First-principles data

Q: What does GLLB-SC give for α-TiNBr (uniaxial strain ∥ [001]: -4.5%)?
A: The calculated lowest direct bandgap is 1.582 eV.

Q: What does DFT-PBE give for ordered LiI<sub>0.75</sub>Cl<sub>0.25</sub> in Pm-3m?
A: The calculated lowest direct bandgap is 4.358 eV.

Task: estimate the DFT-PBE result for Pb<sub>4</sub>SnSe<sub>5</sub> in I4/mmm (uniaxial strain ∥ [001]: +1.6%).
Answer: calculated lowest direct bandgap 0.164 eV

Q: What does MS2 give for ordered Ga<sub>0.5</sub>Al<sub>0.5</sub>Sb in P-4m2?
A: The calculated lowest direct bandgap is 0.815 eV.

Q: What does DFT (LDA) give for ordered Ga<sub>0.8</sub>In<sub>0.2</sub>N in Immm (remark: doubtful: the gap is so narrow that the bands may be crossed or inverted)?
A: The calculated lowest direct bandgap is 0.529 eV.
In the lab, Ga0.8In0.2N (alloy, P63mc) shows a band gap of 2.58 eV (film, 51 nm, band-edge photoluminescence peak).

Task: estimate the DFT (LDA) result for Na<sub>2</sub>PtO<sub>2</sub> in Immm.
Answer: calculated lowest direct bandgap 1.819 eV

Task: estimate the HSE06@PBE result for Sn<sub>2</sub>GeTe<sub>3</sub> in P-3m1 (uniaxial strain ∥ [1-100]: +0.8%).
Answer: calculated lowest direct bandgap 0.359 eV

Task: estimate the DFT-PBEsol result for SnS in Pnma (uniaxial strain ∥ [001]: -2%).
Answer: calculated lowest direct bandgap 0.785 eV
When unstrained SnS (orthorhombic, Pnma) is measured, the smallest direct gap is 1.3 eV (approximate).

Task: estimate the DFT-PBEsol result for Ba<sub>2</sub>ScTaO<sub>6</sub> in P4/mmm.
Answer: calculated lowest direct bandgap 1.233 eV
Measurements on Ba2ScTaO6 (Fm-3m) find a band gap of 4.66 eV (powder, diffuse reflectance).

Task: estimate the rev-vdW-DF2 result for CrSe<sub>2</sub> in P6<sub>3</sub>/mmc (+1% (0001) biaxial strain).
Answer: calculated lowest direct bandgap 0.684 eV
As measured, CrSe2 (1H (trigonal prismatic) monolayer, P63/mmc) has a band gap of 0.75 eV (monolayer, film, nanostructure, scanning tunneling spectroscopy).

Task: estimate the hybrid DFT (HSE06) result for Al2InN3 in P-3m1.
Answer: calculated lowest direct bandgap 3.922 eV

Q: What does MS2 give for w-BN in P63mc?
A: The calculated lowest direct bandgap is 9.061 eV.
Experiment gives BN (hexagonal (layered), P63/mmc) a smallest direct gap of 6.42 eV (film, 300 K, photocurrent excitation spectroscopy).

Q: What does hybrid DFT (HSE06) give for MgTiS3 in P1?
A: The calculated lowest direct bandgap is 0.938 eV.

Task: estimate the optB88-vdW result for WSTe in R3m ((0001)-plane biaxial strain: +1%, cell clamped out of plane).
Answer: calculated lowest direct bandgap 1.320 eV

Task: estimate the hybrid DFT (HSE06) result for KLaSn<sub>2</sub>O<sub>6</sub> in P4/mmm (+0.8% (001) biaxial strain).
Answer: calculated lowest direct bandgap 3.611 eV

Task: estimate the DFT (LDA) result for ZnZrI6 in R3 (+1.5% shear strain between [11-20] and [1-100]).
Answer: calculated lowest direct bandgap 1.310 eV